Compound & Symmetry & Case & observed & Theory & Calculated max. energy gap near EF [eV] & Calculated energy gap between occupied and unoccupied states [eV] \\
\hline
hexagonal LiO & P63/mmc & Ag substituting for Li (site 2 of 2), 1 in 16 & undoped LiO (P63/mmc): optical gap 3.0 eV (powder, 295 K, UV/Vis diffuse reflectance) & r2SCAN+rVV10 & 1.714 & 1.714 \\
rhombohedral ScCuO2 & - & indium dopant on a scandium site, 25% In substitution & undoped ScCuO2 (3-layer polytype, R-3m): optical gap 3.88 eV (powder, UV-vis absorption spectra) & PBEsol0 & 3.918 & 3.918 \\
Al3PAsSb & C222 & nitrogen dopant on an arsenic site, 25% N substitution & - & HSE06 & 0.717 & 0.717 \\
CdZn3S3Se & Amm2 & antimony dopant on a sulfur site (next to 4 Zn), 1/12 substitution & - & r²SCAN & 1.148 & 0.000 \\